formula, space group, system, method, remark, result, lab value
orthorhombic IrRh2Al4, Cmmm, -, SCAN, -, density of states within about 0.4 eV of the Fermi energy 0.352 states/eV per atom, -
hexagonal TiRh3, P63/mmc, "(0001) facet, film thickness 10.8 Å", r2SCAN, -, WF 4.65 eV, -
cubic NaMoTl2F6, Fm-3m, "substitutional Ge impurity at the Tl site, substituted fraction x = 1/8", PBEsol, "doubtful: the moment doesn't fit the electron count, so bands are partly filled on this k-mesh", theoretical widest DOS gap near the Fermi level E_F 0.672 eV; theoretical occupied-unoccupied gap 0.000 eV, -
trigonal MgYIn, P31m, "substitutional Cd impurity at the Mg site, substituted fraction x = 1/9", PBEsol, -, ΔE_sub -0.14 eV, -
orthorhombic Cs2Ni3S4, Fmmm, -, r2SCAN, -, unit cell dimension a 5.915 Å; b 10.04 Å; lattice parameter c 14.87 Å; theoretical density 4.286 g/cm^3; average nearest-neighbor distance ⟨d_NN⟩ 2.489 Å; separation of the closest pair of atoms 2.201 Å, a = 5.934 Å (on the paper's own axes)
SrAu3, R-3m, "(11-20) surface, 7.0 Å film", r2SCAN+SOC, doubtful: it includes the strain energy of another functional's geometry, surface energy γ 0.82 J m-2, -
BaSr3Zn2, P4mm, -, HSE06, doubtful: it includes the strain energy of another functional's geometry, formation energy from the elements -0.11 eV per atom, -
monoclinic Mg4Pd5Au4, C2/m, "substitutional Hg impurity at the Au site (site 1 of 2), Hg doping level: 12.5%", TM, -, density of states within about 0.4 eV of the Fermi energy 0.352 states/eV per atom, -
perovskite CdSnO3, -, -, HSE06, -, theoretical widest DOS gap near the Fermi level E_F 2.571 eV; theoretical occupied-unoccupied gap 2.571 eV, optical gap = 3.0 eV (at an unstated temperature)
rhombohedral LaPtNiAl, R3m, -, r2SCAN, -, density of states within about 0.4 eV of the Fermi energy 0.557 states/eV per atom, -
orthorhombic Zr5C4N, Immm, -, PET-OMat-S (machine-learned potential), -, Hill shear modulus 159.2 GPa; isotropic Young's modulus in the Voigt–Reuss–Hill (VRH) scheme 384.0 GPa; max. Γ phonon freq. (computed cell) 596.0 1/cm; Voigt-Reuss-Hill Poisson ratio ν_VRH 0.206; longitudinal sound speed in the polycrystalline material 8.023 km/s; polycrystalline shear wave velocity 4.884 km/s, -
monoclinic Pd2Au8Ag, C2/m, -, PET-MAD-S 1.6 (machine-learned potential), -, lowest optical phonon frequency at Γ (imaginary shown as negative) 57.93 1/cm, -
cubic V4N, Pm-3m, -, PET-OMAD-S (machine-learned potential), -, longitudinal sound speed in the polycrystalline material 7.001 km/s; polycrystalline shear wave velocity 2.987 km/s; elastic Debye temperature θ_D 443.3 K, -
Cu2HgSnTe4, I-42m, "Se substituting for Hg, 1 in 4", r2SCAN+rVV10, -, ΔE_sub 1.48 eV, -
tetragonal ZrMoN, P4/nmm, -, PET-OMAD-S (machine-learned potential), -, elastic stiffness c44 119.9 GPa; Voigt-Reuss-Hill Poisson ratio ν_VRH 0.270; longitudinal sound speed in the polycrystalline material 7.065 km/s; polycrystalline shear wave velocity 3.965 km/s; elastic Debye temperature θ_D 556.9 K, -
Pb8Te, -, "(001) film, ~10 Å thick", WC, -, WF 3.84 eV, -
ScHf5C6, C2/m, -, PBEsol, -, formation energy from the elements -0.91 eV per atom, -
rhombohedral MnFe3Si4, R3, "substitutional Ga impurity at the Si site (next to 6 Fe, 1 Mn and 6 Si), substituted fraction x = 1/16", HSE06, doubtful, ΔE_sub -0.03 eV, -
monoclinic Sr2AlGeP, P21/m, "(010) facet, film thickness 8.5 Å", PET-OMAD-S (machine-learned potential), -, surface energy γ 0.60 J m-2, -
WPt9In2, P4/mmm, "neutral In vacancy, 24-atom cell, from the pure elements", MACE-MPA-0 (machine-learned potential), -, formation enthalpy 2.35 eV, -
tetragonal Ge3C2, I-4m2, "neutral Ge vacancy (site 4 of 4), supercell of 50 atoms", HSEsol, -, density of states within about 0.4 eV of the Fermi energy 0.000 states/eV per atom, -
tetragonal SrRh2Sn2, I4/mmm, "(101) facet, film thickness 12.3 Å", HSE06, doubtful: it includes the strain energy of another functional's geometry, surface energy γ 1.20 J m-2, -
LaPtPdIn, P-6m2, -, r2SCAN, -, density of states within about 0.4 eV of the Fermi energy 0.462 states/eV per atom, -
monoclinic MgC2O4, P21/c, "substitutional Ca impurity at the Mg site, substituted fraction x = 1/4", r2SCAN, -, theoretical widest DOS gap near the Fermi level E_F 3.800 eV; theoretical occupied-unoccupied gap 3.800 eV, -
tetragonal Nb8Ir, I4/mmm, "(110) facet, film thickness 13.7 Å", HSE12s, doubtful: it includes the strain energy of another functional's geometry, surface energy γ 2.67 J m-2, -
LaPd5P, P4/mmm, "Se substituting for P, 1 in 4", HSE06, -, ΔE_sub 0.94 eV, -
WC-type VN, P-6m2, -, PBEsol+DMFT, -, largest paramagnetic-state d-shell local moment at long times 0.037 Bohr magnetons; highest instantaneous on-site magnetic moment of the d electrons 1.666 Bohr magnetons; quasiparticle mass enhancement 1.229, -
triclinic Ag4AlGa3Te8, P1, -, r2SCAN, -, formation energy from the elements -0.31 eV per atom, -
Li4RuH6, R-3c, "neutral O interstitial, 44-atom cell", r2SCAN, -, theoretical widest DOS gap near the Fermi level E_F 2.631 eV; theoretical occupied-unoccupied gap 2.631 eV, -
cubic RuCo2Al, Fm-3m, "(110) facet, film thickness 4.1 Å", HSE06, -, theoretical band gap E_g 0.00 eV, -
hexagonal Ti4GaGeN2, P-6m2, "(11-20) facet, film thickness 4.5 Å", r2SCAN, -, average nearest-neighbor distance ⟨d_NN⟩ 2.150 Å; separation of the film's two opposite outermost atomic planes 2.892 Å; separation of the closest pair of atoms 1.929 Å, -
monoclinic InGa5Se5S, Cm, "sheet, 1 monolayer", HISS, -, theoretical lowest direct band-gap energy E_dir 3.287 eV, -